{"compound": "Np", "space_group": "P4/nmm", "system": "+3% biaxial strain in the (001) plane, other dimensions held", "method": "PBEsol", "DOS near EF (about ±0.2 eV) [states/eV per atom]": 2.603, "energy relative to the unstrained structure [meV atom⁻¹]": 57.58, "mean biaxial stress (tension positive) [GPa]": 15.53}
{"compound": "YCo", "space_group": "No. 63", "system": "-2% strain applied along the [100] axis", "method": "r²SCAN", "a-axis lattice constant [angstrom]": 4.020, "lattice parameter b [angstrom]": 10.32, "lattice constant c [angstrom]": 3.848, "mass per unit volume [g cm⁻³]": 6.151, "mean NN distance [angstrom]": 2.536, "minimum first-shell distance around Y [angstrom]": 2.857, "measured": "YCo (Cmcm): a = 4.106, b = 10.358, c = 3.906 Å (single-crystal and powder diffraction, on the paper's own axes)"}
{"compound": "SrO2", "space_group": "No. 62", "system": "+1.6% (001) biaxial strain", "method": "PET-OMat-S (machine-learned potential)", "atomic volume [Å3/atom]": 18, "measured": "unstrained SrO2 (I4/mmm): volume 13.76 Å³/atom (diffraction)"}
{"compound": "ScRhCoSi2", "space_group": "No. 5", "method": "BEEF-vdW", "DOS near EF (about ±0.4 eV) [states/eV per atom]": 0.534}
{"compound": "Hf2Nb2C3", "space_group": "No. 12", "method": "PET-MAD-S 1.6 (machine-learned potential)", "G_VRH [GPa]": 133.9, "E_VRH [GPa]": 326.6, "Hill-averaged Poisson ratio": 0.220, "speed of sound (longitudinal, polycrystalline) [km/s]": 6.019, "isotropic aggregate VS [km/s]": 3.608, "Debye temperature (elastic) [K]": 501.0}
{"compound": "Ag2Au6GeSb", "space_group": "No. 5", "method": "PET-OMAD-S (machine-learned potential)", "ΔHf [eV per atom]": 0.0}
{"compound": "Cs6TeSO8F2", "space_group": "No. 216", "method": "PET-OMAD-S (machine-learned potential)", "atomic volume [Å3/atom]": 24}
{"compound": "In2CS", "space_group": "No. 122", "system": "+3% strain applied along the [110] axis", "method": "GLLB-SC", "calculated band gap Eg [eV]": 1.2}
{"compound": "Ta2Cu3", "space_group": "I4/mmm", "method": "OFR2", "ΔHf [eV per atom]": 0.1}
{"compound": "CoPt3GeSi3", "space_group": "No. 6", "system": "-2.4% (010) biaxial strain", "method": "LDA", "calculated band gap Eg [eV]": 0.0}
{"compound": "InAl3S4", "space_group": "No. 186", "method": "HSE06+D3", "atomic volume [Å3/atom]": 23}
{"compound": "CaLu2O4", "space_group": "Fd-3m", "method": "HSE06", "calculated minimum direct band gap [eV]": 5.492, "G_VRH [GPa]": 53.93, "E_VRH [GPa]": 141.8, "elastic tensor component C11 [GPa]": 176.7, "elastic tensor component C12 [GPa]": 102.7, "elastic tensor component C44 [GPa]": 69.44}
{"compound": "C5H4N2Se2", "space_group": "No. 11", "system": "at 1.5 gigapascals", "method": "LDA", "calculated band gap Eg [eV]": 0.0}
{"compound": "NaInGa4Se8", "space_group": "No. 111", "method": "r²SCAN", "electron effective mass [m_e]": 0.19}
{"compound": "EuRuC2", "space_group": "No. 63", "method": "PBE+U", "maximum site-projected spin moment [Bohr magnetons]": 6.680}
{"compound": "LuIrAl", "space_group": "P-62m", "system": "-3.6% biaxial strain in the (0001) plane", "method": "LDA (VWN)", "DOS near EF (about ±0.2 eV) [states/eV per atom]": 0.773}
{"compound": "LaScWO6", "space_group": "No. 149", "system": "lattice parameters set to LaAlWO6 values", "method": "GW (G0W0@r²SCAN)", "calculated band gap Eg [eV]": 5.2}
{"compound": "ZrW2MoSe3S5", "space_group": "Pm", "method": "GFN1-xTB (tight binding)", "remark": "doubtful: it relaxed to a cell whose proportions differ from the given one's by over 8%", "DOS near EF (about ±0.4 eV) [states/eV per atom]": 0.287}
{"compound": "Pt2PdSi2", "space_group": "No. 127", "method": "r²SCAN", "atomic volume [Å3/atom]": 14}
{"compound": "Mg6SnO8", "space_group": "Fm-3m", "system": "-1.5% biaxial strain in the (001) plane", "method": "rigid-ion Morse (force field)", "energy relative to the unstrained structure [meV atom⁻¹]": 3.590, "mean biaxial stress (tension positive) [GPa]": -3.739}
{"compound": "ScZr5", "space_group": "Cm", "system": "at 1 GPa", "method": "HSE06", "atomic volume [Å3/atom]": 23}
{"compound": "Ru3Mo3Ni2", "space_group": "No. 99", "method": "HSE06", "elastic tensor component C33 [GPa]": 418.4, "elastic tensor component C44 [GPa]": 160.9, "Hill-averaged Poisson ratio": 0.287, "speed of sound (longitudinal, polycrystalline) [km/s]": 6.469, "isotropic aggregate VS [km/s]": 3.537, "Debye temperature (elastic) [K]": 494.4}
{"compound": "Li2CdGeS3Se", "space_group": "Cm", "method": "HSE06", "Debye temperature (elastic) [K]": 277.4}
{"compound": "CaTi2In4", "space_group": "No. 139", "method": "PBEsol", "atomic volume [Å3/atom]": 21}